TiAg2Al3 (Pm), in the unit cell of TiCu2Al3
functional: r²SCAN
electron-phonon interaction constant lambda: 0.226
mean free path of electrons at room temperature: 14.61 nm

monocalcium aluminate (P2_1/m), -2.4% uniaxial strain parallel to [100]
functional: rigid-ion Morse (force field)
strain energy E_s: 6.423 meV per atom
uniaxial stress σ (positive in tension): -8.498 GPa

ordered W0.5Mo0.5Si0.5Ge1.5 (Amm2)
functional: PET-OMAD-S (machine-learned potential)
softest optical mode frequency at q = 0 (negative if unstable): 149.1 cm^-1

γ-gallium(II) selenide (R3m), +0.8% uniaxial strain parallel to [1-100]
functional: rev-vdW-DF2
mean atomic volume: 25.1 Å3/atom
lab value: unstrained GaSe (P63/mmc): volume = 24.24 Å³/atom (diffraction)

AlTe (Fm-3m), -1.5% uniaxial strain along [001]
functional: GGA-PBEsol
calculated bandgap energy: 0.00 eV

ordered YIn0.5Ga0.5N2 (Amm2)
functional: HSE12s+SOC
mean atomic volume: 15.5 Å3/atom

Hf3TaN (Pm-3m)
functional: AM05
D(E) averaged from about 0.2 eV below to about 0.2 eV above E_F: 0.577 states/eV per atom

ordered BaMgSe0.5S1.5 (Pmm2)
functional: r2SCAN+D3(BJ)-ATM
mean atomic volume: 25.9 Å3/atom